r2SCAN run on orthorhombic Nb₃Sc₂Si₃ (space group Amm2, no. 38) finished: shear elastic modulus = 92 GPa, Young modulus = 229 GPa
r2SCAN run on rhombohedral SnIn₃O₆ (space group R3̄, no. 148) finished: intrinsic resistivity at 300 K = 17 μΩ·cm
Meep, on r²SCAN+U with the gap of HSE06 run on triclinic Li₂Mn₃B₃O₉ (space group P1̄, no. 2) finished: WGP extinction ratio at λ = 193 nm = 5.6 dB, transmittance of the wire-grid polarizer at 193 nm = 68 %
r2SCAN run on TaMo3Ga2C2 (space group P3m1), (10-11) surface finished: surface formation energy = 2.0 J/m^2
r2SCAN run on Fe2Ni3 (space group I4/mmm) finished: shear elastic modulus = 89 GPa, Young modulus = 232 GPa
r2SCAN run on trigonal Ti₆C₅ (space group P3̄m1, no. 164) finished: mean atomic volume = 11 Å³/atom
r²SCAN+U run on O3-potassium chromite(101̄7) surface finished: surface formation energy = 0.8 J/m^2
r2SCAN run on V5Ge3C (space group P63/mcm) finished: K_0 = 139 GPa
r²SCANh run on tetragonal ordered Mg₀.₂₅Zn₀.₇₅Te (space group I4̄2m, no. 121) finished: E_form = -0.7 eV per atom
DD-r²SCANH with spin-orbit coupling run on monoclinic Sr₃Ge₂P₄ (space group P2₁/c, no. 14) finished: difference between the lowest direct and fundamental band gaps (E_dir − E_g) in DD-r2SCANH = 0.07 eV
r2SCAN run on monoclinic SnCrKS₄ (space group Pm, no. 6) finished: shear elastic modulus = 22 GPa, Young modulus = 56 GPa
r2SCAN run on orthorhombic Ag₅Pd (space group Cmmm, no. 65) finished: E_form = -0.1 eV per atom
r2SCAN run on tetragonal Al₂MnSi (space group P4₂nm, no. 102) finished: shear elastic modulus = 53 GPa, Young modulus = 139 GPa
r²SCAN+U run on triclinic copper(II) tungstate (remark: without LO-TO splitting) finished: maximum zone-center phonon frequency (no LO-TO splitting) = 906 cm^-1 [experiment: highest zone-centre phonon 906 cm⁻¹ (single crystal, Raman scattering)]
r²SCAN with independent particles and HSE06's gap, where absorption reaches 1 per μm run on monoclinic Ba₃Si₂As₄ (space group C2/c, no. 15) (remark: by direct transitions alone, 0.29 eV above the indirect gap) finished: threshold energy hν for an absorption coefficient of 1 per micron = 1.62 eV
evGW0 run on tetragonal SnIn₂Te (space group I4̄2d, no. 122) finished: theoretical band gap = 0.3 eV